| Compound | Symmetry | measured | Functional | Volume per atom [Å³/atom] |
|---|---|---|---|---|
| Mn5 O8 | R-3m, No. 166 | Mn5 O8 (C2/m): volume 10.42 Å³/atom (diffraction) | r2SCAN+U | 11 |
| Ni15 Sb4 Y1 | P4/m, No. 83 | - | r2SCAN | 13 |